Simulation summary

Crystal, Symmetry, Case, experiment, Theory, Remark, E_form [eV per atom]
Hf2Sn, I4/mmm, -, -, DFT (LDA), -, -0.35
Zr4In2AlGa, #65, superlattice with 2/2 periodicity, -, DFT-PBEsol, -, -0.42
Ti2Ni2SiGe, #26, superlattice with 4/4 periodicity, -, DFT-PBEsol, -, -0.83
NbMoN2, P63/mmc, -, -, hybrid DFT (HSE06), doubtful: it includes the strain energy of another functional's geometry, -0.86
SrY2Se4, #10, -, -, WC, doubtful: it includes the strain energy of another functional's geometry, -1.95
Nb2Co2Ga, #127, -, -, DFT (r2SCAN), -, -0.18
MnFeCo, #65, superlattice with 1/1 periodicity, -, PET-OMat-S (machine-learned potential), -, 0.04
TiCl2I2, #65, -, -, RPA@r2SCAN, -, -1.28
TaTiMn4B2, C2/m, 2 + 2 superlattice, -, DFT (r2SCAN), doubtful: it includes the strain energy of another functional's geometry, -0.31
HfZrTiRuN4, #10, superlattice with 1/1 periodicity, -, DFT-PBEsol, -, -1.31
LiYCu2P2, #164, -, -, AM05, -, -0.84
CeSnO4, #123, superlattice with 1/1 periodicity, -, DFT (r2SCAN), -, -2.53
V3Cr3Sn2, #148, superlattice with 2/2 periodicity, -, r2SCAN+rVV10, -, 0.11
1T-GeS2, P-3m1, -, "GeS2 (P21/c): formation enthalpy -125 kJ/mol (at 298 K, by fluorine bomb calorimetry)", PET-OMAD-S+D3(BJ) (machine-learned potential), doubtful: it relaxed to a cell whose proportions differ from the given one's by over 8%, -0.45
Ga4Se4TeS, #25, superlattice with 2/2 periodicity, -, SevenNet-0 (machine-learned potential), -, -0.57
HfSn2, #63, -, -, DFT (r2SCAN), -, -0.20
CoIr2PdSi2Ge2, P1, 2 + 2 superlattice, -, SevenNet-l3i5 (machine-learned potential), -, -0.50
Ca2MgBeSb2H2, #156, superlattice with 1/1 periodicity, -, TM, -, -0.55
ZnSiO3, R3c, -, ZnSiO3 (phase not stated): formation enthalpy -1232 kJ/mol (298 K), RPA@r2SCAN, -, -2.35
ZrVPt4Ga2, #187, superlattice with 1/1 periodicity, -, DFT (LDA), -, -0.74
Cu3Ag3Al2, Pmm2, 1 + 1 superlattice, -, rev-vdW-DF2, doubtful: it includes the strain energy of another functional's geometry, -0.06
LuScNi2Al4, #12, superlattice with 2/2 periodicity, -, DFT (r2SCAN), -, -0.69
lanthanum lutetium oxide (LaLuO3), #10, superlattice with 1/1 periodicity, -, DFT (LDA), doubtful: it includes the strain energy of another functional's geometry, -3.71
Hf2Zr2C3S, Cmm2, 2 + 2 superlattice, -, SevenNet-0 (machine-learned potential), -, -1.12